Calculated properties

compound; space group; case; theory; remark; result; measured
C54 titanium digermanide; Fddd; +1.8% shear strain between [010] and [001]; PBE; -; density of states within about 0.2 eV of the Fermi level 0.357 states/eV per atom; -
ordered Ba0.5Sr0.5HfO3; P4/mmm; -; SevenNet-0 (machine-learned potential); without LO-TO splitting; highest zone-center phonon 748 cm⁻¹; -
WSnS3Se; P3m1; -; PBE+D3(BJ); -; volume 20 Å³ per atom; -
YNi2B2C (yttrium nickel borocarbide); I4/mmm; -; PBEsol; -; density of states within about 0.2 eV of the Fermi level 0.468 states/eV per atom; -
CoS (cobaltous sulfide); P63/mmc; at 7.5 GPa; LDA; -; volume 11 Å³ per atom; CoS (P63/mmc) at ambient pressure: volume 12.66 Å³/atom (diffraction)
Sn6PAs3; R-3m; at 1 GPa; LDA; doubtful; density of states within about 0.2 eV of the Fermi level 0.286 states/eV per atom; -
B2NAs; P3m1; -; PBE; -; density of states within about 0.2 eV of the Fermi level 0.027 states/eV per atom; -
TiWZn6; P4/mmm; -; r2SCAN; -; density of states within about 0.2 eV of the Fermi level 0.324 states/eV per atom; -
Sb2Se2Te; R3m; -; HSE06; doubtful: the step to a band edge, which was taken from another method's bands, may not hold here; computed smallest direct gap 0.270 eV; -
LaRu2Ge2; I4/mmm; +1% biaxial strain in the (110) plane; PBE; -; "density of states within about 0.2 eV of the Fermi level 0.473 states/eV per atom; energy relative to the unstrained cell 2.663 meV/atom; mean in-plane stress, positive in tension 2.139 GPa"; -
Au2PdInSn4; Pmn21; at 0.5 GPa; r2SCAN; -; volume 24 Å³ per atom; -
ordered HgS0.6Se0.4; I-4m2; -; PBEsol; -; formation energy -0.2 eV per atom; -
willemite-II trisilicon tetranitride; -; -1% uniaxial strain along [001]; PBE; -; volume 10 Å³ per atom; unstrained Si3N4 (P63/m): volume 10.39 Å³/atom (200 K, diffraction)
Sc2Cd3SnO8; Cm; +3% uniaxial strain along [001], other dimensions held; revTPSS; -; hole mass (harmonic mean over directions) 3.894 m_e; -
rhombohedral sodium metaniobate; R3c; -; PBE; -; "elastic constant C44 31.56 GPa; Poisson's ratio (Hill average) 0.318; longitudinal speed of sound in a polycrystal 5.959 km/s; transverse speed of sound in a polycrystal 3.079 km/s; elastic Debye temperature 443.8 K"; -
ordered Ga0.75Al0.25As; Cm; -0.5% biaxial strain in the (001) plane; PBEsol; -; "lattice constant a 13.21 Å; lattice constant b 3.987 Å; lattice constant c 6.955 Å; density 4.929 g/cm³; mean distance to the nearest neighbour 2.445 Å; shortest distance from Ga to its first shell of neighbours 2.443 Å"; -